Computed values

cobalt(II,III) sulfide in C2/m, No. 12 / HSE06 / computed energy band gap 1.21 eV
CoO3RbYb in Cmcm, No. 63 / r2SCAN+U / computed energy band gap 0.52 eV
dilithium peroxide in P-62m, No. 189 / GW (G0W0@r2SCAN) / computed energy band gap 6.16 eV; vs experimental value: Li2O2 (P63/mmc): optical gap = 3.0 eV (powder, 295 K, UV/Vis diffuse reflectance)
C6H8CdI2N4 in C2/c, No. 15 / HSE06 / computed energy band gap 4.43 eV
CsHoK2O8P2 in P-3m1, No. 164 / HSE06 (remark: 4f levels left out) / computed energy band gap 6.80 eV
PdSnTi in P63/mmc, No. 194 / HSE06 / computed energy band gap 0.00 eV
La5RhS4 in I4/mmm, No. 139 / HSE06 / computed energy band gap 0.00 eV
Cl7Pu3Te in P3m1, No. 156 / HSE06 / computed energy band gap 2.72 eV
Br3CdHg in C2/m, No. 12 / HSE06 / computed energy band gap 3.52 eV
AgGaP2Se6 in P-31c, No. 163 / r2SCAN+rVV10 / computed energy band gap 0.79 eV; vs experimental value: AgGaP2Se6 (β, trigonal): band gap = 1.91 eV
Ca3Hf2ZrAs6 in C2/m / HSE06 / computed energy band gap 0.00 eV
Cs2RbEuF6 in P21/c / HSE06 / computed energy band gap 5.28 eV
Ag2Mn3S6 in C2/m / HSE06 / computed energy band gap 0.00 eV
Cl8LiNa2Np in P2/m, No. 10 / HSE06 / computed energy band gap 1.37 eV
Al37Cu2Fe12 in Cm, No. 8 / r2SCAN / computed energy band gap 0.00 eV
LaNa4Sc3Se8 in R-3m, No. 166 / HSE06 / computed energy band gap 2.35 eV